Task: estimate the r2SCAN result for the (100) surface of V8Ir (I4/mmm) (13.3 Å film).
Answer: E_vac − EF 3.95 eV

Task: estimate the MS1 result for O substituting for Cl in Rb2AgCoCl6 (Fm-3m) (1 in 24) (remark: doubtful: it includes the strain energy of another functional's geometry).
Answer: ΔE_sub 2.14 eV

Q: What does HLE16 give for a Re dopant on a Ga site in Ga1 In1 O4 Zn1 (R3m, rhombohedral) (1 in 4) (remark: doubtful)?
A: The calculated largest energy gap near the Fermi level is 1.430 eV.
In experiments on undoped Ga1 In1 O4 Zn1 (R-3m), the band gap is 3.27 eV (powder, optical gap).

Q: What does r2SCAN give for an Au dopant on a Pd site (site 1 of 5) in Hf3 Mg1 Pd12 (P4/mmm, tetragonal) (1 in 24)?
A: The ΔE_sub is -0.41 eV.

Q: What does PBEsol give for a (101)-oriented Mo2 Rh1 V3 surface (P4/mmm, tetragonal) (11.5 Å film)?
A: The surface energy per unit area is 3.05 J m-2.

Task: estimate the PBEsol result for Cu substituting for Al (site 2 of 2) in CaAl4O7 (C2/c) (1 in 16).
Answer: net spin magnetic moment per cell 2 μB and largest on-site spin moment 0.882 μB

Q: What does r2SCAN+D3(BJ) give for a sheet of RhTeCl (C2/m) (1 layer)?
A: The cleavage energy is 0.35 J m-2.

Task: estimate the PBEsol result for Co1 Ir1 (I41/amd, tetragonal).
Answer: N(E) within ~0.2 eV of EF 1.234 states/eV per atom, average vF 3.789 10⁵ m/s, spin polarisation near the Fermi level -19.36 %, Voigt–Reuss–Hill shear modulus 187.1 GPa, polycrystalline Young's modulus (Hill) 468.1 GPa and elastic stiffness c11 472.0 GPa

Task: estimate the r2SCAN result for a (11-20)-oriented ordered Hg0.8Zn0.2Se0.4Te0.6 surface (R3m, rhombohedral) (6.6 Å film).
Answer: average nearest-neighbor distance ⟨dNN⟩ 2.654 angstrom, slab thickness between the outermost nuclei 5.124 angstrom and smallest interatomic separation 2.423 angstrom

Task: estimate the r2SCAN result for a neutral In-on-Tl antisite in TlInSb4 (P6/mmm) (36-atom cell, from the pure elements).
Answer: E_f 0.26 eV

Task: estimate the HSE06 result for a (010)-oriented Ge2 Pd2 Pt1 surface (Cmc21, orthorhombic) (13.6 Å film).
Answer: calculated energy gap 0.00 eV

Task: estimate the r2SCAN result for a (100)-oriented ordered CdSn0.5Ge0.5As2 surface (I-42m, tetragonal) (5.9 Å film).
Answer: VBM depth below vacuum 5.28 eV